{"formula": "ordered Ba2.5Sr0.5OSe2", "sg": "C2/m, monoclinic", "xc": "HSE06 hybrid DFT", "computed band gap [eV]": 2.79}
{"formula": "Ga3BN2P2", "sg": "P3m1", "case": "on the lattice of Al3BN2P2", "xc": "r2SCAN meta-GGA", "frequency of the lowest Γ-point optical mode (negative values denote imaginary frequencies) [cm⁻¹]": 71.37}
{"formula": "Ti3Co2Ga3", "sg": "P-62m", "xc": "r2SCAN meta-GGA", "cell length a [Å]": 6.639, "lattice parameter c [Å]": 2.967, "mass density [g/cc]": 6.902, "average distance from each atom to its closest neighbor [Å]": 2.527}
{"formula": "CsLiHfF6", "sg": "P312", "xc": "r2SCAN meta-GGA", "remark": "without LO-TO splitting", "highest phonon wavenumber at q = 0 (without LO–TO splitting) [cm⁻¹]": 588}
{"formula": "ordered HfSn0.5Si0.5O4", "sg": "Cmm2, orthorhombic", "xc": "DFT (PBEsol)", "directionally averaged hole effective mass (harmonic mean) [m₀]": 2.023, "polycrystalline shear modulus in the Voigt-Reuss-Hill approximation [GPa]": 113.8, "E_VRH [GPa]": 292.3, "ν (Hill average)": 0.284, "longitudinal sound speed in the polycrystalline material [km/s]": 6.939}
{"formula": "Li2Zn2AsP", "sg": "Cm", "xc": "r2SCANh", "computed Eg (direct) [eV]": 1.885}
{"formula": "RbCoSe2", "sg": "I-4m2, tetragonal", "xc": "DFT-LDA", "remark": "doubtful", "mean Fermi velocity ⟨vF⟩ [10⁵ m/s]": 3.177}
{"formula": "LiMgPdSn", "sg": "F-43m, cubic", "xc": "HISS", "cell volume per atom [Å^3/atom]": 16.8, "expt.": "volume = 16.54 Å³/atom (diffraction)"}